NiSe (space group P-3m1, No. 164) by r²SCAN+rVV10 -> atomic volume 18.4 Å3/atom; vs measured: NiSe (P63/mmc): volume = 15.51 Å³/atom (diffraction)
Na2CdFeCl6 (space group P1, No. 1) by r²SCAN+U -> atomic volume 23.3 Å3/atom
AgPd(SO4)2 (space group C2/m) by DFT (r2SCAN) -> atomic volume 12.9 Å3/atom
LiVO2F2 (space group P21/c, No. 14) by DFT (r2SCAN) -> atomic volume 10.3 Å3/atom
C14H22O4 (space group P21, No. 4) by r²SCAN+rVV10 -> atomic volume 7.5 Å3/atom
Nd2Ir7 (space group R-3m, No. 166) by DFT (r2SCAN) -> atomic volume 17.9 Å3/atom
Sr2NpO4 (space group Pbam, No. 55) by r²SCAN+U -> atomic volume 16.4 Å3/atom
LaMnGe3 (space group P63/mmc, No. 194) by DFT (r2SCAN) -> atomic volume 20.1 Å3/atom
CsRbCa2As2 (space group P4mm) by r²SCAN+rVV10 -> atomic volume 35.4 Å3/atom
CaInBi2 (space group P4/mmm, No. 123) by r²SCAN+rVV10 -> atomic volume 28.9 Å3/atom
Zr6IrC4 (space group Cmcm) by DFT (r2SCAN) -> atomic volume 15.1 Å3/atom
Ba2Au5Ga5 (space group Amm2, No. 38) by DFT (r2SCAN) -> atomic volume 21.7 Å3/atom